Calculated properties

crystal; symmetry; system; functional; remark; result; lab value
Ba4Sn2TiNbO12; I4/mmm; -; PBE; -; ΔH_f -2.58 eV/atom; -
HfV2TiO8; Pmmm; -; MACE-MPA-0 (machine-learned potential); -; K_0 206 GPa; -
galena (lead sulphide); Fm-3m, No. 225; -; PBEsol; -; average volume per atom 26.9 Å3/atom; volume = 25.91 Å³/atom (150 K, diffraction)
tetragonal cuprous mercuric iodide; -; -; PBE; -; calculated band gap E_g 0.57 eV; Cu2HgI4 (I-42m): band gap = 1.96 eV (film, optical measurement)
ZrHfSrBaO6; P4/mmm, No. 123; neutral hafnium-on-zirconium antisite defect (HfZr), 40-atom simulation cell; PBEsol; -; "mean radial displacement of the defect's first coordination shell (positive outward) -0.013 Å; maximum atomic displacement in the host lattice 0.018 Å"; -
BeSe; P63mc; under -3% of biaxial strain in the (0001) plane; PBE; -; "calculated max. energy gap near E_F 2.781 eV; calculated HOMO-LUMO energy gap ΔE_HL 2.781 eV"; unstrained BeSe (F-43m): band gap = 4.2 eV
CsCl-type cesium iodide; Pm-3m, No. 221; neutral iodine vacancy (VI), 32-atom simulation cell; r²SCANh; -; "calculated max. energy gap near E_F 3.629 eV; calculated HOMO-LUMO energy gap ΔE_HL 0.661 eV; total magnetization of the cell 1 μ_B; highest spin moment of any atom 0.006 μ_B"; undoped CsI (CsCl type, Pm-3m): band gap = 6.1 eV (mostly low-temperature values)
Ni9PtFe2; P-3m1, No. 164; -; EAM (force field); -; "elastic stiffness c44 63.38 GPa; Poisson's ratio (Voigt–Reuss–Hill average) 0.323; longitudinal wave speed c_L in a polycrystal 5.169 km s⁻¹; transverse acoustic velocity v_T in polycrystalline form 2.641 km s⁻¹; elastic Debye temperature θ_D 395.3 K"; -
Ga3Te2S; -; ultrathin sheet; revPBE+D3(BJ); -; calculated band gap E_g 1.78 eV; -
2H-barium manganite; P63/mmc, No. 194; -; r2SCAN; -; average volume per atom 13.7 Å3/atom; volume = 13.54 Å³/atom (diffraction)
silver tantalate; R-3c, No. 167; neutral tantalum vacancy (VTa), relative to the pure elements, supercell of 40 atoms; PBEsol; -; formation energy 12.72 eV; -
SnGe2SSe2; P3m1, No. 156; -; PBEsol; -; "modulus of rigidity (Hill average) 31.85 GPa; Hill-averaged Young's modulus 78.61 GPa; elastic stiffness c11 109.3 GPa; elastic stiffness c12 24.86 GPa; elastic stiffness c13 32.97 GPa; elastic stiffness c33 58.26 GPa"; -
Pb3ZrTi2O9; Cmm2; neutral Zr-on-Ti antisite, 30-atom cell, from the pure elements; vdW-DF; doubtful: it includes the strain energy of another functional's geometry; formation energy -0.07 eV; -
Sn2Ge5Si; R3m, No. 160; neutral germanium-on-tin antisite defect (GeSn) (next to 4 Ge), relative to the pure elements, supercell of 32 atoms; PBEsol; doubtful: it includes the strain energy of another functional's geometry; formation energy -0.13 eV; -
chromium orthovanadate-III; -; -; r2SCAN; -; highest spin moment of any atom 2.816 μ_B; ordered moment = 2.1 μB (CrVO4 type, for Cr, neutron diffraction)
MnPd2Li; Fm-3m; (110) surface, 6.4 Å film; PBEsol; -; "spin polarization near the Fermi level 0.93 %; highest spin moment of any atom 3.939 μ_B"; -